Relaxed structures from a DFT study of interstitial Si in As2Se3 (C2/m)

They can include metastable forms and reference structures, such as a clean host or a free molecule. Learned potentials proposed many of the starting structures, and made any amorphous part.

A periodic cell (As20Se30Si), relaxed in r2SCAN+rVV10 with forces of up to 0.25 eV/Å left:
51
Lattice="-0.8078 0 9.4708 6.8407 -9.333 0.0162 6.8407 9.333 0.0162" pbc="T T T"
Se 5.112 -5.435 0.3
Se 11.98 0 0.272
Se 5.108 5.439 0.304
Se 4.928 -1.81 0.375
Se 4.925 1.814 0.378
As 9.641 -3.674 1.35
As 9.707 0.001 1.273
As 9.643 3.68 1.349
As 2.523 -1.975 1.449
As 2.523 1.979 1.449
Se 6.963 -6.863 2.667
Se 7.233 0.002 2.742
Se 6.968 6.868 2.671
Se 7.178 -3.481 2.76
Se 7.185 3.485 2.762
Se 3.472 -3.777 3.218
Se 3.717 0.001 3.192
Se 3.467 3.777 3.213
Se 10.475 -1.869 3.264
Se 10.477 1.864 3.271
As 0.053 0.002 3.39
As 8.05 -5.331 4.149
As 8.198 -1.753 4.143
As 8.2 1.752 4.146
As 8.056 5.333 4.154
Si 2.052 0.001 4.698
As 11.812 -0.001 5.114
As 4.816 -1.849 5.343
As 4.815 1.85 5.344
As 4.795 -5.606 5.369
As 4.799 5.603 5.375
Se 2.386 -1.85 6.063
Se 2.385 1.853 6.063
Se 9.425 -3.686 6.349
Se 9.425 3.685 6.349
Se 5.827 -7.486 6.602
Se 9.233 0 6.562
Se 5.827 7.481 6.609
Se 5.668 0.002 6.726
Se 5.707 -3.651 6.763
Se 5.71 3.651 6.764
As 10.215 -1.746 8.027
As 10.216 1.744 8.028
As 3.371 -3.77 8.298
As 3.368 3.77 8.301
As 3.205 0 8.414
Se 7.959 -1.853 9.219
Se 7.959 1.855 9.22
Se 7.859 -5.529 9.289
Se 0.881 -0.006 9.302
Se 7.859 5.525 9.294

A periodic cell (As40Se60Si), relaxed in r2SCAN+rVV10:
101
Lattice="-13.6814 0 -0.0324 -6.0329 9.333 -9.487 -6.0329 -9.333 -9.487" pbc="T T T"
Se -13.8 0.002 -18.599
As -16.148 0.002 -17.639
Se -11.936 -2.466 -16.343
Se -11.943 2.477 -16.335
Se -18.569 0.002 -16.249
Se -15.358 -1.883 -15.789
Se -21.975 0.001 -15.799
Se -15.36 1.884 -15.784
As -12.012 0.005 -15.586
As -10.854 -3.992 -14.845
As -17.596 -1.849 -14.84
As -17.598 1.855 -14.838
As -10.851 3.998 -14.839
Si -10.02 0.002 -14.33
As -13.941 0.002 -13.849
As -20.941 -1.856 -13.734
As -20.938 1.855 -13.733
As -14.116 -3.75 -13.633
As -14.119 3.748 -13.639
Se -9.659 -1.83 -12.935
Se -9.655 1.835 -12.938
Se -16.365 -3.732 -12.713
Se -16.364 3.735 -12.715
Se -9.476 -5.676 -12.598
Se -9.469 5.68 -12.6
Se -16.546 0.002 -12.53
Se -13.1 -1.849 -12.342
Se -20.048 0 -12.332
Se -13.099 1.852 -12.345
Se -13.104 -5.599 -12.209
Se -20.026 -3.691 -12.246
Se -20.021 3.69 -12.24
Se -13.103 5.599 -12.212
As -15.635 -1.761 -10.978
As -15.637 1.762 -10.979
As -8.666 -7.489 -10.768
As -8.668 7.491 -10.769
As -15.516 -5.574 -10.732
As -8.773 -3.785 -10.732
As -8.77 0.001 -10.663
As -8.775 3.783 -10.726
As -15.504 5.57 -10.73
Se -11.003 -7.487 -9.791
Se -17.874 -5.579 -9.782
Se -17.903 -1.867 -9.829
Se -11.145 0.002 -9.757
Se -17.902 1.873 -9.832
Se -17.87 5.575 -9.785
Se -11.004 7.491 -9.794
Se -11.141 -3.768 -9.748
Se -11.141 3.77 -9.75
Se -14.698 0.001 -9.28
Se -14.746 -7.46 -9.157
Se -7.848 -5.424 -9.192
Se -14.656 -3.749 -9.173
Se -7.91 -1.805 -9.173
Se -7.911 1.809 -9.171
Se -14.649 3.752 -9.17
Se -7.851 5.426 -9.189
Se -14.739 7.463 -9.163
As -17.001 0.003 -8.282
As -16.934 -3.642 -8.182
As -16.931 3.653 -8.184
As -17.141 7.361 -8.153
As -17.135 -7.349 -8.138
As -10.234 -5.568 -8.147
As -10.294 -1.856 -8.11
As -10.297 1.861 -8.107
As -10.236 5.576 -8.148
Se -5.799 0.003 -6.762
Se -12.59 -5.625 -6.731
Se -5.786 -3.514 -6.718
Se -12.627 -1.86 -6.682
Se -12.629 1.864 -6.682
Se -5.78 3.516 -6.724
Se -12.592 5.632 -6.729
Se -16.237 -5.518 -6.324
Se -9.406 -3.704 -6.325
Se -16.186 -1.821 -6.336
Se -9.413 0.004 -6.331
Se -16.186 1.822 -6.326
Se -9.412 3.712 -6.323
Se -16.234 5.517 -6.319
As -4.77 -1.756 -5.383
As -4.772 1.761 -5.38
As -11.604 -3.73 -5.313
As -11.582 0.002 -5.259
As -11.609 3.737 -5.312
As -14.895 -3.724 -4.101
As -8.056 -1.85 -4.075
As -14.792 0.001 -4.05
As -8.059 1.851 -4.074
As -14.909 3.725 -4.113
Se -10.317 -1.873 -3.227
Se -10.319 1.874 -3.225
Se -3.356 0 -3.048
Se -13.829 -1.888 -2.714
Se -7.085 0 -2.682
Se -13.832 1.887 -2.72
As -9.619 -0.003 -1.236
Se -11.935 -0.008 -0.28

A periodic cell (As20Se30Si), relaxed in r2SCAN+rVV10:
51
Lattice="-0.8078 0 9.4708 6.8407 -9.333 0.0162 6.8407 9.333 0.0162" pbc="T T T"
Se 4.989 -5.66 0.204
Se 4.983 -1.85 0.204
Se 4.909 1.76 0.337
Se 11.758 0.059 0.356
Se 5.037 5.577 0.377
As 9.452 0.182 1.308
As 2.604 1.631 1.285
As 2.742 -2.045 1.437
As 9.58 3.86 1.452
As 9.549 -3.758 1.603
Se 7.13 -3.758 2.694
Se 7.022 -7.531 2.824
Se 7.027 0.015 2.825
Se 7.095 3.734 2.874
Se 7.084 7.413 2.876
Se 3.692 -3.754 2.963
Se 10.24 -1.907 3.203
Se 3.467 0.042 3.189
Se 10.315 1.774 3.207
Se 3.397 3.723 3.181
As 8.016 -5.656 4.114
As 8.014 -1.859 4.114
As 1.202 -0.029 4.197
As 8.055 1.843 4.217
As 7.855 5.575 4.369
As 4.644 -5.995 5.202
As 4.634 -1.528 5.192
As 5.516 5.569 5.368
As 11.704 -0.129 5.488
As 4.862 1.946 5.465
Se 2.472 -1.823 6.205
Se 9.419 -0.113 6.24
Se 2.576 1.935 6.221
Se 9.322 3.639 6.222
Se 9.351 -3.754 6.43
Se 5.656 -3.757 6.456
Se 5.737 -7.581 6.747
Se 5.731 0.062 6.734
Se 5.908 3.716 6.924
Se 5.902 7.422 6.925
Si 7.515 -3.755 7.769
As 3.178 -0.015 8.11
As 10.027 1.826 8.134
As 3.343 -3.762 8.196
As 10.194 -1.937 8.283
As 3.35 3.748 8.267
Se 0.911 -0.007 9.103
Se 7.76 1.824 9.129
Se 7.742 -5.607 9.161
Se 7.74 -1.906 9.162
Se 7.854 5.571 9.243

A periodic cell (As20Se30Si), relaxed in HSE06 with forces of up to 0.17 eV/Å left:
51
Lattice="-0.8078 0 9.4708 6.8407 -9.333 0.0162 6.8407 9.333 0.0162" pbc="T T T"
Se 5.094 -5.402 0.297
Se 11.981 0.001 0.256
Se 5.091 5.407 0.303
Se 4.89 -1.825 0.37
Se 4.884 1.829 0.377
As 9.732 0.002 1.243
As 9.665 -3.667 1.351
As 9.666 3.675 1.351
As 2.502 -2.007 1.485
As 2.502 2.014 1.488
Se 6.973 -6.843 2.697
Se 7.266 0.002 2.721
Se 6.98 6.852 2.7
Se 7.197 -3.47 2.784
Se 7.203 3.474 2.785
Se 3.459 -3.787 3.229
Se 10.504 -1.872 3.236
Se 3.717 0 3.197
Se 10.506 1.865 3.246
Se 3.453 3.785 3.223
As 0.069 0.003 3.362
As 8.247 -1.739 4.101
As 8.248 1.74 4.106
As 8.062 -5.304 4.16
As 8.069 5.307 4.163
Si 2.046 0.002 4.677
As 11.854 -0.001 5.108
As 4.77 -1.849 5.335
As 4.771 1.85 5.336
As 4.78 -5.603 5.375
As 4.785 5.599 5.384
Se 2.385 -1.842 6.049
Se 2.385 1.846 6.048
Se 9.429 -3.653 6.343
Se 9.428 3.652 6.342
Se 5.837 -7.492 6.566
Se 9.235 0 6.583
Se 5.837 7.485 6.574
Se 5.623 0.001 6.686
Se 5.665 -3.655 6.754
Se 5.67 3.653 6.755
As 10.223 -1.732 8.011
As 10.223 1.731 8.012
As 3.351 -3.752 8.305
As 3.348 3.752 8.311
As 3.148 -0.001 8.471
Se 8.007 -1.856 9.216
Se 8.007 1.859 9.217
Se 7.86 -5.526 9.333
Se 7.86 5.519 9.339
Se 0.872 -0.01 9.362

A periodic cell (As20Se30Si), relaxed in DD-RSH-CAM:
51
Lattice="-0.8078 0 9.4708 6.8407 -9.333 0.0162 6.8407 9.333 0.0162" pbc="T T T"
Se 5.102 -5.42 0.295
Se 11.984 0.001 0.253
Se 5.098 5.425 0.3
Se 4.904 -1.831 0.369
Se 4.899 1.834 0.374
As 9.714 0.001 1.249
As 9.655 -3.675 1.352
As 9.656 3.681 1.353
As 2.523 -1.999 1.47
As 2.523 2.004 1.471
Se 6.979 -6.849 2.673
Se 7.267 0.002 2.733
Se 6.985 6.857 2.677
Se 7.212 -3.479 2.778
Se 7.218 3.483 2.779
Se 3.468 -3.781 3.231
Se 10.506 -1.865 3.247
Se 3.723 0.001 3.199
Se 3.464 3.78 3.226
Se 10.509 1.859 3.255
As 0.045 0.003 3.385
As 8.242 -1.747 4.132
As 8.243 1.747 4.136
As 8.071 -5.322 4.164
As 8.077 5.324 4.169
Si 2.037 0.002 4.667
As 11.803 -0.001 5.114
As 4.769 -1.844 5.332
As 4.769 1.845 5.333
As 4.78 -5.609 5.361
As 4.784 5.606 5.368
Se 2.382 -1.84 6.051
Se 2.381 1.843 6.051
Se 9.423 -3.665 6.342
Se 9.423 3.663 6.34
Se 5.82 -7.496 6.577
Se 9.22 0 6.583
Se 5.82 7.49 6.584
Se 5.624 0.001 6.712
Se 5.659 -3.655 6.755
Se 5.664 3.654 6.755
As 10.222 -1.744 8.02
As 10.223 1.743 8.02
As 3.356 -3.764 8.294
As 3.354 3.764 8.299
As 3.178 -0.001 8.442
Se 7.992 -1.856 9.222
Se 7.993 1.859 9.222
Se 7.861 -5.524 9.326
Se 7.862 5.518 9.331
Se 0.889 -0.008 9.356
